## orthorhombic GaInSTe in Ima2
HSE06 results
calculated smallest direct gap: 0.859 eV

## monoclinic HgNaTe in C2/m
GGA-PBEsol results
remark: doubtful
mean electronic relative permittivity: 9.517
long-wavelength refractive index (mean over directions): 3.085

## tetragonal Cu$_{2}$SiP$_{2}$ in I-42d
PET-OMAD-S (machine-learned potential) results
lowest optical phonon at the zone centre (negative if imaginary): -65.15 cm⁻¹

## orthorhombic C$_{5}$H$_{3}$At$_{2}$N in Fmm2
DD-PBE0 results
calculated smallest direct gap: 4.681 eV

## monoclinic W$_{2}$Zr$_{2}$N$_{3}$ in C2/m, ε_[100] = +0.8%, uniaxial
r²SCAN results
density of states within about 0.2 eV of the Fermi level: 0.241 states/eV per atom
energy relative to the unstrained cell: 0.837 meV/atom
uniaxial stress, positive in tension: 2.485 GPa

## orthorhombic AgCu$_{3}$ in Pmmn
GGA-PBEsol results
remark: without LO-TO splitting
top optical phonon: 232 cm⁻¹

## tetragonal CuFeAg$_{2}$Sb$_{2}$O$_{8}$ in P-4
GGA-PBEsol results
elastic constant C44: 7.36 GPa
largest spin moment on one atom: 3.457 μB
Poisson's ratio (Hill average): 0.407
longitudinal speed of sound in a polycrystal: 3.332 km/s
transverse speed of sound in a polycrystal: 1.318 km/s
elastic Debye temperature: 182.4 K

## Ag2AlGaS4 in I-42m
HSE06 results
calculated smallest direct gap: 2.238 eV

## Co5Ni3Ag2 in Amm2
GGA-PBEsol results
volume: 12 Å³ per atom

## tetragonal TiTaSi in P4/nmm
HSE06 results
calculated band gap: 0.0 eV

## monoclinic C$_{5}$H$_{11}$NO$_{5}$ in Cc
rVV10 results
volume: 8 Å³ per atom
expt.: volume = 8.36 Å³/atom (122 K, diffraction)

## cubic Xe in Im-3m
HSE06+BSE results
binding energy of the lowest direct exciton: 1.556 eV
energy of the lowest bright exciton: 5.822 eV
refractive index at 589 nm with excitons: 1.590
expt.: Xe (solid, Fm-3m): exciton binding energy = 1 eV (single crystal, n=1 Frenkel exciton), refractive index = 1.49 (40 K)

## rhombohedral OsBaF$_{6}$ in R-3m
r2SCAN+D3(BJ)-ATM results
energy of formation: -2.8 eV per atom

## trigonal Re$_{3}$TiS$_{4}$Se$_{4}$ in P3m1
HSE06+D3(BJ) results
volume: 18 Å³ per atom

## rhombohedral NiBaTe$_{2}$O$_{8}$ in R-3, up-up-down spin configuration
PBEsol0 results
calculated band gap: 3.1 eV

## cubic BiFePb$_{2}$O$_{6}$ in Fm-3m
r²SCAN results
net moment: 0.5 μB per atom

## orthorhombic InSb in Pmna, ε_[001] = -1.5%, uniaxial
r²SCAN results
longest distance from Sb to its first shell of neighbours: 3.157 Å
mean transverse strain: 0.502 %

## trigonal CuNiRh$_{4}$ in P3m1, ε_[0001] = -2.4%, uniaxial
r²SCAN results
net moment: 0.7 μB per atom

## monoclinic Ir$_{2}$FeCr in P2/m
OFR2 results
remark: doubtful
net moment: 0.4 μB per atom

## cubic antiperovskite Ca$_{3}$GeO in Pm-3m
LAK results
energy of formation: -1.7 eV per atom

## orthorhombic W$_{2}$TiHfSi$_{2}$ in Amm2
HSE06 results
density of states within about 0.2 eV of the Fermi level: 0.344 states/eV per atom

## monoclinic WCa$_{2}$SeO$_{8}$ in P2/c, ε_[100] = +0.75%, uniaxial
GGA-PBEsol results
hole mass (harmonic mean over directions): 2.259 m_e
energy relative to the unstrained cell: 0.132 meV/atom
uniaxial stress, positive in tension: 0.612 GPa

## zinc-blende BeS in F-43m, +2% equibiaxial strain in (001), other strain components zero
SevenNet-l3i5 (machine-learned potential) results
energy relative to the unstrained cell: 7.286 meV/atom
mean in-plane stress, positive in tension: 3.928 GPa

## tetragonal Mo$_{2}$Ru$_{2}$Si$_{3}$Ge in P4mm
r²SCAN results
density: 8.526 g/cm³
mean distance to the nearest neighbour: 2.562 Å
lattice constant a: 2.958 Å
lattice constant c: 12.26 Å